Simulation summary

PBEsol predicts that ScNi [#221] has a cell volume per atom of 15 Å³/atom. Experiment gives it a volume of 15.94 Å³/atom (diffraction). r2SCAN gives HfIrSn [#189] a cell volume per atom of 19 Å³/atom. r2SCAN predicts that ScHf [#187] has a cell volume per atom of 23 Å³/atom. r2SCAN gives MgCd2O3 [Cmc21] a cell volume per atom of 15 Å³/atom. r2SCAN+U gives tetragonal SrCuO$_{2}$ a cell volume per atom of 13 Å³/atom. r2SCAN gives LaPd$_{2}$O$_{4}$ [#88] a cell volume per atom of 13 Å³/atom. r2SCAN gives BeRh$_{2}$O$_{4}$ [#62] a cell volume per atom of 10 Å³/atom. r2SCAN predicts that Ce$_{2}$ZnSb$_{4}$ [#115] has a cell volume per atom of 28 Å³/atom.